Crystal, Symmetry, Case, Method, Remark, Result, measured
Fe2Pt3Pd3 intermetallic, P4mm, -, EAM (force field), -, frequency of the lowest Γ-point optical mode (negative values denote imaginary frequencies) 88.86 cm⁻¹, -
ScLuGa2O6 (scandium lutetium gallium oxide), P-3m1, -, MACE-MPA-0 (machine-learned potential), -, frequency of the lowest Γ-point optical mode (negative values denote imaginary frequencies) 90.94 cm⁻¹, -
BiRuO3 (bismuth ruthenium oxide), R3c, -, MACE-MPA-0 (machine-learned potential), -, frequency of the lowest Γ-point optical mode (negative values denote imaginary frequencies) 89.63 cm⁻¹, -
skutterudite IrSb3, -, "ε_[111] = -0.8%, uniaxial", r2SCAN meta-GGA, -, frequency of the lowest Γ-point optical mode (negative values denote imaginary frequencies) 85.41 cm⁻¹, -
AlGaAsSb, R3m, -, DFT (PBEsol), -, frequency of the lowest Γ-point optical mode (negative values denote imaginary frequencies) 53.03 cm⁻¹, -
GeSi3, P3m1, -, GFN1-xTB (tight binding), -, frequency of the lowest Γ-point optical mode (negative values denote imaginary frequencies) 76.74 cm⁻¹, -
Cd6S5Se, P3m1, -, MACE-MPA-0 (machine-learned potential), -, frequency of the lowest Γ-point optical mode (negative values denote imaginary frequencies) 22.63 cm⁻¹, -
Ge3Si, P3m1, -, Tersoff (force field), -, frequency of the lowest Γ-point optical mode (negative values denote imaginary frequencies) 119.7 cm⁻¹, -
Ca2ZrTiO6 (calcium zirconium titanium oxide), P4/mmm, -, DFT (PBEsol), -, frequency of the lowest Γ-point optical mode (negative values denote imaginary frequencies) -210.3 cm⁻¹, -
Ta2Nb2V3N7, C2/m, -, PET-OMAD-S (machine-learned potential), -, frequency of the lowest Γ-point optical mode (negative values denote imaginary frequencies) -161.7 cm⁻¹, -
Be3ZnO4 (beryllium zinc oxide), Amm2, "ε_[010] = +2.25%, uniaxial", MACE-MPA-0 (machine-learned potential), -, frequency of the lowest Γ-point optical mode (negative values denote imaginary frequencies) 112.2 cm⁻¹, -
ZrS2 (zirconium sulfide), P-3m1, (0001)-plane biaxial strain: -0.75%, PBE+D3(BJ), -, frequency of the lowest Γ-point optical mode (negative values denote imaginary frequencies) 157.8 cm⁻¹; average electronic part of the relative permittivity 10.43, "unstrained ZrS2 (CdI2 type, P-3m1): electronic permittivity 9.23 (in the basal plane, 298 K, infrared reflectance)"
O3-type RuNaO2, -, "ε_[0001] = -4.5%, uniaxial", DFT (PBE), -, frequency of the lowest Γ-point optical mode (negative values denote imaginary frequencies) 184.1 cm⁻¹, -
AlB2N2P, Cm, -1% uniaxial strain along [001], PET-MAD-S 1.6+D3(BJ) (machine-learned potential), -, frequency of the lowest Γ-point optical mode (negative values denote imaginary frequencies) 184.5 cm⁻¹, -
FeSe (iron selenide), -, "two-dimensional structure, uniaxial strain of +2% parallel to the shortest primitive vector, no Poisson relaxation", MACE-MPA-0 (machine-learned potential), -, frequency of the lowest Γ-point optical mode (negative values denote imaginary frequencies) 103.6 cm⁻¹, -
Pd2Si, Fm-3m, -, DFT (PBEsol), -, frequency of the lowest Γ-point optical mode (negative values denote imaginary frequencies) 192.9 cm⁻¹, -
InAl2As2Bi, P3m1, -, PET-OMAD-S (machine-learned potential), -, frequency of the lowest Γ-point optical mode (negative values denote imaginary frequencies) 31.98 cm⁻¹, -
WS2 (tungsten sulfide), P63/mmc, "+2.4% biaxial strain in (0001), no Poisson relaxation", PBE+D3(BJ), -, frequency of the lowest Γ-point optical mode (negative values denote imaginary frequencies) 26.73 cm⁻¹; average electronic part of the relative permittivity 11.78; long-wavelength refractive index n∞ averaged over polarisation directions 3.433, "unstrained WS2 (3R, R3m): electronic permittivity 19 (in the basal plane, 298 K, derived from reflectance at 0.83 um); unstrained WS2 (P63/mmc): refractive index 3.75 (at 1550 nm, in the basal plane, spectroscopic ellipsometry)"
HgZn5Se5Te, P3m1, -, Stillinger-Weber (force field), -, frequency of the lowest Γ-point optical mode (negative values denote imaginary frequencies) 30.29 cm⁻¹, -
GaAl intermetallic, R-3m, (0001)-plane biaxial strain: -1%, PET-OMAD-S (machine-learned potential), -, frequency of the lowest Γ-point optical mode (negative values denote imaginary frequencies) 90.68 cm⁻¹, -
SnPbS2, P4/mmm, +4.5% shear strain between [110] and [001], MACE-MPA-0 (machine-learned potential), -, frequency of the lowest Γ-point optical mode (negative values denote imaginary frequencies) -106.1 cm⁻¹, -
Ge4PbC3, P3m1, -, PET-OMAD-S (machine-learned potential), -, frequency of the lowest Γ-point optical mode (negative values denote imaginary frequencies) 60.84 cm⁻¹, -
PdNi3Si4, Pm, -, GFN1-xTB (tight binding), doubtful: it relaxed to a cell whose proportions differ from the given one's by over 8%, frequency of the lowest Γ-point optical mode (negative values denote imaginary frequencies) 69.65 cm⁻¹, -
LiAuAgAl intermetallic, F-43m, -, PET-OMat-S (machine-learned potential), -, frequency of the lowest Γ-point optical mode (negative values denote imaginary frequencies) 113.7 cm⁻¹, -